DFT results

| Compound | Symmetry | System | Functional | Result | experimental value |
|---|---|---|---|---|---|
| AgInSeS | I212121 | - | r²SCAN | density 5.287 g/cm³; mean distance to the nearest neighbour 2.532 Å; lattice constant a 5.926 Å; lattice constant b 6.089 Å; lattice constant c 11.62 Å; mean distance from the In site to its 4 nearest neighbours 2.545 Å | - |
| RuIr2 | Amm2, orthorhombic | - | DFT-LDA | density 19.59 g/cm³; mean distance to the nearest neighbour 2.663 Å; lattice constant a 4.325 Å; lattice constant b 2.707 Å; lattice constant c 14.06 Å; mean distance from the Ir site to its 12 nearest neighbours 2.690 Å | - |
| SnVS2Se2 | P-6m2, hexagonal | - | PBE+D3(BJ) | density 5.301 g/cm³; mean distance to the nearest neighbour 2.554 Å; lattice constant a 3.463 Å; lattice constant c 11.81 Å; mean distance from the Sn site to its 6 nearest neighbours 2.583 Å | - |
| Sb2Se2Te | R3m, rhombohedral | - | PBE+D3(BJ) | density 6.311 g/cm³; mean distance to the nearest neighbour 2.909 Å; lattice constant a 4.110 Å; lattice constant c 28.55 Å; mean distance from the Sb site to its 6 nearest neighbours 2.942 Å | a = 4.112, c = 29.495 Å (diffraction) |
| GaInP2 | C2/m | - | GGA-PBE | density 5.341 g/cm³; mean distance to the nearest neighbour 2.631 Å; lattice constant a 6.530 Å; lattice constant b 3.791 Å; lattice constant c 6.569 Å; β of the conventional cell 109.5 ° | - |
| InAuO | P-42m, tetragonal | at 6 GPa | GGA-PBEsol | density 9.954 g/cm³; longest distance from O to its first shell of neighbours 2.144 Å; change in volume -7.231 % | - |
| Al4P3N | P-43m, cubic | - | GGA-PBE | density 2.518 g/cm³; mean distance to the nearest neighbour 2.138 Å; lattice constant a 5.213 Å; mean distance from the Al site to its first shell of neighbours 2.010 Å | - |
| AgAu5AlSn | R3m, rhombohedral | - | GGA-PBEsol | density 14.49 g/cm³; mean distance to the nearest neighbour 2.771 Å; lattice constant a 4.619 Å; lattice constant c 23.04 Å; mean distance from the Au site to its first shell of neighbours 2.969 Å | - |
| TiTaO4 | I-4m2, tetragonal | - | GGA-PBE | density 6.369 g/cm³; mean distance to the nearest neighbour 2.007 Å; lattice constant a 3.928 Å; lattice constant c 9.896 Å; mean distance from the Ti site to its 6 nearest neighbours 2.044 Å | - |
| Ni2SSe | R-3m | - | GGA-PBE | density 6.633 g/cm³; mean distance to the nearest neighbour 2.383 Å; lattice constant a 3.448 Å; lattice constant c 16.66 Å; mean distance from the Ni site to its first shell of neighbours 2.575 Å | - |
| CsCl-type NiTi | - | - | GGA-PBE | density 6.484 g/cm³; mean distance to the nearest neighbour 2.607 Å; lattice constant a 3.011 Å; mean distance from the Ni site to its 8 nearest neighbours 2.607 Å | density = 6.45 g/cm³ (high-temperature phase, Nitinol, near-equiatomic), a = 3.01 Å (CsCl type) |
| MnTe | R-3m | - | GGA-PBEsol | density 6.679 g/cm³; mean distance to the nearest neighbour 2.831 Å; lattice constant a 3.987 Å; lattice constant c 9.891 Å; mean distance from the Te site to its 6 nearest neighbours 2.831 Å | MnTe (hexagonal, P63/mmc): density = 6 g/cm³ (298 K) |
| RbNiFeAs2 | I-4m2, tetragonal | - | GGA-PBE | density 5.504 g/cm³; mean distance to the nearest neighbour 2.572 Å; lattice constant a 3.817 Å; lattice constant c 14.49 Å; mean distance from the Rb site to its 20 nearest neighbours 3.815 Å | - |
| Sn2SSe2Te | P3m1, trigonal | - | PBE+D3(BJ) | density 5.942 g/cm³; mean distance to the nearest neighbour 2.773 Å; lattice constant a 3.824 Å; lattice constant c 12.25 Å; mean distance from the Sn site to its 6 nearest neighbours 2.915 Å | - |
| Al4PBi2Sb | Pmm2, orthorhombic | - | GGA-PBEsol | density 5.035 g/cm³; mean distance to the nearest neighbour 2.603 Å; lattice constant a 4.297 Å; lattice constant b 4.297 Å; lattice constant c 12.12 Å; mean distance from the Bi site to its 4 nearest neighbours 2.705 Å | - |
| NiCo2S4 | Fd-3m | +1.6% uniaxial strain along [110] | GGA-PBEsol | density 5.184 g/cm³; mean distance to the nearest neighbour 2.162 Å; shortest distance from S to its first shell of neighbours 2.138 Å; longest distance from S to its first shell of neighbours 2.224 Å; mean transverse strain -0.527 % | - |